formula, space group, theory, result, measured
rock-salt lanthanum monotelluride, -, optB86b-vdW, lattice constant a 6.439 Å, a = 6.429 Å (NaCl type)
orthorhombic dicobalt silicide, -, PBE+D3, lattice constant a 4.813 Å; lattice constant b 3.674 Å; lattice constant c 6.977 Å, "a = 4.918, b = 3.738, c = 7.109 Å (diffraction, on the paper's own axes)"
C15 GdFe2, -, r2SCAN+D4, lattice constant a 7.360 Å, "a = 7.43 Å (MgCu2 type, powder, X-ray diffraction)"
cerium tritelluride, Cmcm, vdW-DF3-opt2, lattice constant a 4.397 Å; lattice constant b 25.371 Å; lattice constant c 4.403 Å, "b = 26.02 Å (single crystal, X-ray diffraction, on the paper's own axes)"